First-principles data

formula	space group	case	theory	remark	result	experiment
ScInAl2N4	Aem2	-	PBE	-	density 4.381 g/cm³; mean distance to the nearest neighbour 1.967 Å; lattice constant a 6.715 Å; lattice constant b 6.628 Å; lattice constant c 9.188 Å	-
RbAgO	I4/mmm, No. 139	under biaxial strain of -0.5% in the (001) plane	PBEsol	-	mean electron effective mass 0.49 m_e	-
Zn₃SSeTe	P3m1, No. 156	-	r²SCAN	doubtful: it includes the strain energy of another functional's geometry	formation energy -0.74 eV/atom	-
BAl₂Sb₃	I4̄m2, No. 119	-	PBE0	-	theoretical band gap 1.49 eV	-
SiGe5N8	Pm	+1.6% uniaxial strain along [010]	PBE	-	longest distance from N to its first shell of neighbours 1.887 Å; mean transverse strain -0.309 %	-
In₈TeSSe₆	Cm, No. 8	under biaxial strain of -1.6% in the (100) plane	r2SCAN+D3(BJ)	-	lattice constant a 35.07 Å; lattice constant b 3.977 Å; lattice constant c 6.876 Å; density 5.480 g/cm³; mean distance to the nearest neighbour 2.621 Å; shortest distance from In to its first shell of neighbours 2.536 Å	-
ZnSiN2	R3m	-	PBEsol	-	hole mass (harmonic mean over directions) 0.560 m_e	-
GeSc₂Se₂Te₂	I4̄m2, No. 119	-	mBJ	-	hole mass (harmonic mean over directions) 0.230 m_e	-
KLiSe	P4/nmm, No. 129	-0.8% [100] uniaxial strain	PBEsol	-	lattice constant c 7.211 Å; density 2.919 g/cm³; mean distance to the nearest neighbour 2.842 Å; shortest distance from Li to its first shell of neighbours 2.613 Å; longest distance from Li to its first shell of neighbours 2.630 Å; mean transverse strain 0.192 %	unstrained KLiSe (P4/nmm): a = 4.517, c = 7.241 Å (Guinier X-ray powder diffraction)
In₂GaSb₂As	Imm2, No. 44	-	LDA	without LO-TO splitting	highest zone-center phonon frequency 225 cm-1	-
LaSc₃O₆	P3m1, No. 156	at the lattice parameters of LaY₃O₆	r²SCAN	-	theoretical band gap 3.32 eV	-
Zr₃Sn₃N₈	P6̄, No. 174	-	PBE	-	bulk modulus 106 GPa	-
HfAu₃	R3̄m, No. 166	-	r2SCAN+rVV10	-	formation energy -0.36 eV/atom	-
Sn4S2SeTe	Pmm2	-	rev-vdW-DF2	doubtful: the gap is so narrow that the bands may be inverted	hole mass (harmonic mean over directions) 0.139 m_e	-
ScAsSe2Te2	P-6m2	-	PBE+D3(BJ)	-	volume 24.9 Å³/atom	-
K₂FeGaF₇	Imma, No. 74	-	PBE+U	-	net magnetic moment 0.00 μB/atom	-